Computed values

Calculations on cubic Ra2ZnTeO6 (Fm-3m, No. 225) with r²SCAN yield a bulk modulus of 124 GPa.

With r²SCAN, we obtain for trigonal Sc2AuB3 (P-3m1, No. 164) a bulk modulus of 157 GPa.

Calculations on TiO(NO3)2 (Cmc21) with r²SCAN+U+rVV10 yield a bulk modulus of 29 GPa.

Calculations on orthorhombic LiB6C (Amm2, No. 38) with r²SCAN+rVV10 yield a bulk modulus of 195 GPa.

With r²SCAN+rVV10, we obtain for rhombohedral Sr5O4 (R-3m, No. 166) a bulk modulus of 66 GPa.

With r²SCAN, we obtain for spinel zinc thiochromite a bulk modulus of 96 GPa. In the lab, it shows a bulk modulus of 96 GPa (300 K, synchrotron powder XRD in a diamond anvil cell with helium).

With r²SCAN+rVV10, we obtain for triclinic AgCuMgSiTe3Se (P1, No. 1) a bulk modulus of 52 GPa.

Calculations on tetragonal CaZn(CO3)2 (P-4n2, No. 118) with r²SCAN yield a bulk modulus of 67 GPa.

Calculations on Zn3CoMn3O7 (P63) with r²SCAN yield a bulk modulus of 135 GPa.

With r²SCAN, we obtain for Eu3(BO3)2 (C2/c) a bulk modulus of 87 GPa.

Calculations on NaAgTa2O6 (C2/m) with r²SCAN yield a bulk modulus of 85 GPa.

Calculations on monoclinic Tl2Ba5Mn5(SO4)12 (P2, No. 3) with r²SCAN+U yield a bulk modulus of 33 GPa.

Calculations on LaPdIn (P-62m) with r²SCAN yield a bulk modulus of 80 GPa.

With r²SCAN, we obtain for monoclinic ScIn7O12 (C2/c, No. 15) a bulk modulus of 171 GPa.

Calculations on Y3Bi2I2 (R-3m) with r²SCAN+D4 yield a bulk modulus of 26 GPa.

Calculations on cubic Rb2TlAsO3 (P2_13, No. 198) with r²SCAN yield a bulk modulus of 25 GPa.